Computed values

When CdZn3O4 (space group Pm) is calculated with LDA, the volume is 12.4 Å³/atom.
When NiAgAl₂ (space group R3̄m) is calculated with EAM (force field) (remark: doubtful: it relaxed to a cell whose proportions differ from the given one's by over 8%), the volume is 15.5 Å³/atom.
As measured, Ga (Cmcm) has a volume of 18.63 Å³/atom (220 K, diffraction). When fcc gallium is calculated with GGA-PBE, the volume is 19.0 Å³/atom.
We ran GGA-PBE on SnGe (space group F-43m) and found that its volume is 30.0 Å³/atom.
In experiments on VF4 (P21/c), the volume is 12.83 Å³/atom (diffraction). We ran PBE+D3(BJ) on VF₄ (vanadium tetrafluoride) (space group P2₁/c) and found that its volume is 13.1 Å³/atom.
When ordered Mg₀.₅Cd₁.₅PbO₄ (space group R3̄m) is calculated with LDA, the volume is 13.6 Å³/atom.
We ran GGA-PBEsol on ordered AlP₀.₅Sb₀.₅ (space group R3m) and found that its volume is 24.6 Å³/atom.
When ordered Ga₀.₄Al₀.₆Sb (space group Imm2) is calculated with PET-MAD-S 1.6 (machine-learned potential), the volume is 29.3 Å³/atom.
When ordered In₀.₅Ga₀.₅Se (space group Cm) is calculated with PBE+D3(BJ), the volume is 26.7 Å³/atom.
We ran GGA-PBEsol on IrAl₃ (space group R3̄m) and found that its volume is 15.1 Å³/atom.
Measurements on ZrGe2 (Cmcm) find a volume of 17.78 Å³/atom (diffraction). We ran PW91 on ZrGe₂ (zirconium digermanide) (space group P2₁/m) and found that its volume is 18.8 Å³/atom.
We ran rev-vdW-DF2 on ScSbSe₂Te (space group R3m) and found that its volume is 27.6 Å³/atom.